Compound  Space group  System  Method  Remark  Result  expt.
Fe4Pt3Ni5  Amm2  neutral Pt vacancy (next to 6 Fe and 6 Ni), 24-atom cell, from the pure elements  SevenNet-0 (machine-learned potential)  -  E_form 1.36 eV  -
TiNb3  P4/mmm  -  hybrid DFT (HSE06)  -  average DOS within approximately ±0.4 eV of the Fermi level 1.272 states/eV per atom  -
Na2ThAs2  P-3m1  (10-11) surface plane, 17.2 Å slab  r2SCAN+SOC  doubtful: it includes the strain energy of another functional's geometry  specific surface energy 1.43 J/m2  -
FeBi2F8  C2/m  (110) surface, 11.5 Å film  r2SCAN+rVV10  -  conduction band minimum below the vacuum level 2.67 eV  -
γ-magnesium orthosilicate  -  silicon-site cadmium (CdSi), x_Cd = 25%  OFR2  -  cell spin magnetic moment 1.999 Bohr magnetons; maximum spin magnetic moment on a single atom 0.370 Bohr magnetons  -
triclinic bismuth tantalate  -  -  hybrid DFT (HSE06)  -  computed largest energy gap near the Fermi level 4.080 eV; computed energy gap between occupied and unoccupied states 4.080 eV  band gap 3.06 eV (powder, UV-vis diffuse reflectance)
Ba2SrCaSe3S  Pm  -  DFT-PBEsol  -  incompressibility 45 GPa  -
HfPd9Zn2  P4/mmm  Ag substituting for Pd (site 2 of 4), 1 in 36  DFT-PBEsol  -  substitutional energy 0.12 eV  -